Computed values

Compound & Space group & System & Method & Remark & Mean atomic volume [Å³ per atom] & measured \\
\hline
wurtzite HgS & - & - & PET-MAD-S 1.6 (machine-learned potential) & - & 26.2 & HgS (F-43m): volume = 25.05 Å³/atom (diffraction) \\
Pt & Fm-3m & - & PBE & - & 15.6 & volume = 15.08 Å³/atom (diffraction) \\
tetragonal Pb$_6$S$_3$Se$_2$Te & P4/mmm & - & PET-MAD-S 1.6 (machine-learned potential) & - & 29.2 & - \\
tetragonal Sr$_2$AsNbO$_6$ & P4/mmm & - & PBEsol & - & 13.4 & - \\
monoclinic W$_3$MoS$_3$Se$_5$ & Cm & - & PET-OMAD-S+D3(BJ) (machine-learned potential) & - & 17.9 & - \\
In4AlGaN3P3 & P3m1 & - & LDA & - & 18.0 & - \\
monoclinic Fe$_2$PtNi & P2/m & biaxial ε$_∥$ = +1.5%, (001) plane & PET-OMat-S (machine-learned potential) & - & 13.0 & - \\
hexagonal AgCu$_2$Sn & P$\bar{6}$m2 & biaxial ε$_∥$ = +1.6%, (0001) plane & PET-OMAD-S (machine-learned potential) & - & 17.5 & - \\
rock-salt InAs & Fm-3m & - & PBE & - & 23.8 & InAs (F-43m): volume = 27.79 Å³/atom (diffraction) \\
monoclinic Mo$_4$Se$_7$Te & Pm & biaxial ε$_∥$ = +3%, (001) plane & PBE+D3(BJ) & - & 21.2 & - \\
tetragonal Re$_3$Mn$_3$In$_2$C$_2$ & P$\bar{4}$m2 & - & PBEsol & not the ground state & 13.0 & - \\
tetragonal Ga$_3$P$_2$As & I$\bar{4}$m2 & - & vdW-DF2 & - & 23.8 & - \\
monoclinic Ti$_2$PtPdSi$_4$ & Pm & biaxial ε$_∥$ = -1.2%, (100) plane & PBE & - & 15.7 & - \\
orthorhombic Hf$_2$CoRu$_3$Si$_4$ & C222 & - & MACE-MPA-0 (machine-learned potential) & - & 15.2 & - \\
trigonal ZrNb$_2$N$_3$ & P$\bar{3}$m1 & - & PW91 & - & 11.2 & - \\
tetragonal K$_2$SbBiO$_6$ & P4/mmm & at 4 GPa & WC & - & 14.0 & - \\